First-principles data

When the (1 0 0) facet of As1 Ga1 In4 Sb4 (I$\bar{4}$m2) (thickness t = 4.5 Å) is calculated with r²SCAN, the theoretical E$_{gap}$ is 1.0 eV. When Ga2 Ni4 Sr1 Y2 (C2/m) is calculated with HSE06, the theoretical E$_{gap}$ is 0.0 eV. When the (1 0 0) facet of theta-Al$_{2}$O$_{3}$ (thickness t = 11.5 Å) is calculated with PBEsol, the theoretical E$_{gap}$ is 4.4 eV. In the lab, bulk Al2O3 (θ, C2/m) shows a band gap of 7.4 eV. We ran SCAN on the (001) surface of alpha-cristobalite SiO2 (P41212) (10.6 Å film) and found that its theoretical E$_{gap}$ is 4.3 eV. Experimentally, bulk SiO2 (amorphous) has a band gap of 9.3 eV (photoconductivity). When a 2D form of P1 Si1 (R$\bar{3}$m) (layer count 3) is calculated with HISS, the theoretical E$_{gap}$ is 1.9 eV. In experiments on bulk P1 Si1 (Cmc21), the band gap is 1.71 eV. We ran HSE06 on Ag2 Cu3 Pt1 (Pmmm) and found that its theoretical E$_{gap}$ is 0.0 eV. We ran HSE06 on Ga1 Ni2 Sb1 Zr2 (I$\bar{4}$2d) and found that its theoretical E$_{gap}$ is 0.7 eV. We ran EV93 on Fe5 Si1 (P$\bar{3}$m1) and found that its theoretical E$_{gap}$ is 0.0 eV.